Co3Pt (space group P4/mmm) was studied in r²SCAN, where its site moments (Pt) equals 0.33 μB.

Within r²SCAN+rVV10 shifted to the HSE06 gap, Br$_6$InPbTl$_2$ (space group R3) is found to have a refractive index at long wavelengths of 3.87, an electronic permittivity of 15.0, a refractive index at 589 nm of 2.17, a birefringence at long wavelengths of 0.260, a birefringence at 589 nm of 0.063 and an onset of direct absorption at 1 per μm of 0.65 eV.

Ga$_4$Rh$_2$Y$_3$ (space group C2/m) was studied in r²SCAN, where its formation energy equals -0.8 eV per atom.

AuLa$_4$Pd$_7$ (space group P$\bar{1}$) was studied in r²SCAN, where its volume equals 22 Å³ per atom.

As$_2$HoO$_8$Rb$_3$ (space group P$\bar{3}$m1) was studied in r²SCAN, where its formation energy equals -2.2 eV per atom.

Within r²SCAN, V2Mo4Ge3C3 (space group C2/c) is found to have a mean Bader charge (V) of 1.29 e, a mean Bader charge (Mo) of 0.98 e, a mean Bader charge (Ge) of -0.59 e and a mean Bader charge (C) of -1.57 e.

BiKO$_2$ (space group C2/c) was studied in r²SCAN, where its elastic constant (C11) equals 63.3 GPa, its elastic constant (C12) equals 15.5 GPa, its elastic constant (C13) equals 35.1 GPa, its elastic constant (C22) equals 31.9 GPa, its elastic constant (C23) equals 20.8 GPa and its elastic constant (C33) equals 102 GPa.

SbSeTe$_2$Y$_4$ (space group P2/m) was studied in r²SCAN+rVV10, where its shear modulus equals 37.5 GPa, its Young's modulus equals 95.3 GPa, its Poisson ratio equals 0.27, its density equals 6.05 g/cm³, its hydrostatic bulk modulus equals 69.9 GPa and its universal anisotropy index equals 2.0.

Within r²SCAN+rVV10, K2TiI2Br4 (space group C2/m) is found to have a mean Bader basin volume (K) of 22.8 Å³, a mean Bader basin volume (Ti) of 9.5 Å³, a mean Bader basin volume (I) of 46.7 Å³ and a mean Bader basin volume (Br) of 37.6 Å³.

Within r²SCAN, F$_8$Ga$_2$Sn (space group P$\bar{3}$m1) is found to have a formation energy of -2.6 eV per atom.

CeLiSe$_4$Sr$_2$ (space group P2/m) was studied in r²SCAN+rVV10, where its mean Bader basin volume (Li) equals 4.5 Å³, its mean Bader basin volume (Sr) equals 19.1 Å³, its mean Bader basin volume (Ce) equals 21.3 Å³ and its mean Bader basin volume (Se) equals 40.0 Å³.

CaAg4Al (space group Cmmm) was studied in r²SCAN, where its interband ε2 (0.5 eV) equals 51, its interband ε2 (0.75 eV) equals 27, its interband ε2 (1 eV) equals 20, its interband ε2 (1.25 eV) equals 13, its interband ε2 (1.5 eV) equals 12 and its interband ε2 (2 eV) equals 7.5.

IrO$_6$Sr$_2$Zr (space group I4/m) was studied in r²SCAN, where its colour CIELAB (L*) equals 45, its colour CIELAB (a*) equals -2, its colour CIELAB (b*) equals -6 and its colour CIELAB (C*) equals 7.

Mn$_2$Pt$_5$Rh (space group Pbam) was studied in r²SCAN, where its sizes of spin moments (with spin-orbit coupling, Mn) equals 3.99 μB, its sizes of spin moments (with spin-orbit coupling, Rh) equals 0.14 μB and its net spin moment (with spin-orbit coupling) equals 8.66 μB per formula unit.

Within r²SCAN, ordered ScMg$_{0.25}$Zn$_{0.75}$ (space group P4/mmm) is found to have a field gradient Vzz (Mg) of -0.17 ×10²¹ V/m², a field gradient's asymmetry (Mg) of 0.00, a quadrupole coupling size (Mg) of 0.827 MHz and a highest NQR line (Mg) of 0.248 MHz.

Within r²SCAN, CoLaZr (space group P4/nmm) is found to have an electrons per atom (filled shells, La 5d) of 2.5, a band centre from the Fermi level (filled shells, La 5d) of -1.63 eV, an electrons per atom (filled shells, La 4f) of 0.2, a band centre from the Fermi level (filled shells, La 4f) of -1.40 eV, an electrons per atom (filled shells, Zr 4d) of 3.1 and a band centre from the Fermi level (filled shells, Zr 4d) of -1.83 eV.

Sc3TiCu2 (space group P4mm) was studied in r²SCAN, where its wavelength (dip in reflectance) equals 390 nm and its reflectance (dip in reflectance) equals 35 %.

Within HSE, ordered Rb$_{0.5}$Li$_{0.5}$NpS$_2$ (space group Cmcm) is found to have a calculated band gap of 1.1 eV.

Within r²SCAN, O$_7$Si$_2$SrTi (space group C2) is found to have a mean electron effective mass of 22.00 electron masses.

Within r²SCAN, CrMgSe$_2$ (space group P4/mmm) is found to have a colour CIELAB (L*) of 42, a colour CIELAB (a*) of -5, a colour CIELAB (b*) of -12 and a colour CIELAB (C*) of 13.

Within r²SCAN+U+rVV10, GaVBr4 (space group C2/m) is found to have a net magnetic moment of 0.0 μB per atom.

Within r²SCAN, La$_2$PdPt$_3$Si$_4$ (space group P$\bar{4}$m2) is found to have a permittivity at 633 nm (ε1) of -0.94 and a permittivity at 633 nm (ε2) of 12.

Sr2Mg3AlSn4 (space group P-4m2) was studied in r²SCAN, where its interband ε2 (3 eV) equals 20 and its interband ε2 (5 eV) equals 4.3.

Within r²SCAN, B$_2$IrLa$_2$N$_2$Ni (space group P$\bar{4}$m2) is found to have a resistivity times mean free path along worst axis of 19.6 ×10⁻¹⁶ Ω m².

Sc13Mg2 (space group P-1) was studied in r²SCAN, where its magnetisation equals 0.22 T and its spin polarisation at Fermi level equals -2 %.

Within r²SCAN+U, bartelkeite (PbFeGe$_3$O$_7$(OH)$_2$·H$_2$O) is found to have an electrons per atom (filled shells, H 1s) of 0.3 and a band centre from the valence band top (filled shells, H 1s) of -8.21 eV.

AlAu$_2$GeLa (space group P4/nmm) was studied in r²SCAN, where its shear modulus equals 45.8 GPa, its Young's modulus equals 120 GPa, its Poisson ratio equals 0.31, its density equals 10.1 g/cm³, its hydrostatic bulk modulus equals 104 GPa and its universal anisotropy index equals 0.34.

Within r²SCAN+rVV10, KPa$_3$S$_8$Tl$_2$ (space group R3m) is found to have a nearest neighbours (Pa–S) of 2.67 Å, a nearest neighbours (Tl–S) of 2.94 Å and a nearest neighbours (K–S) of 3.05 Å.

Within r²SCAN+U, BMn$_3$O$_5$ (space group Pbam) is found to have a gap slope with pressure of 6.6 meV/GPa, a calculated gap slope with log volume of -1.07 eV, a calculated least direct gap slope with log volume of -0.86 eV, a log moment slope with log volume of 0.17 and a hydrostatic bulk modulus of 161 GPa.

MnRu$_5$Ta$_6$ (space group Immm) was studied in r²SCAN, where its plasma frequency equals 3.25 eV, its rms Fermi velocity equals 3.14 ×10⁵ m/s, its resistivity times mean free path equals 15.8 ×10⁻¹⁶ Ω m², its lowest plasma frequency equals 2.37 eV, its highest plasma frequency equals 3.92 eV and its resistivity times mean free path along best axis equals 10.9 ×10⁻¹⁶ Ω m².

Experimentally, Ca3CoMnO6 (R-3c) has a band gap of 1.73 eV (film, UV-visible absorption). Within HSE, Ca$_3$CoMnO$_6$ (space group C2/c) is found to have a calculated band gap of 3.5 eV.

Within r²SCAN, Ge$_2$La$_3$Y (space group Immm) is found to have a log moment slope with log volume of 1.37 and a hydrostatic bulk modulus of 53.6 GPa.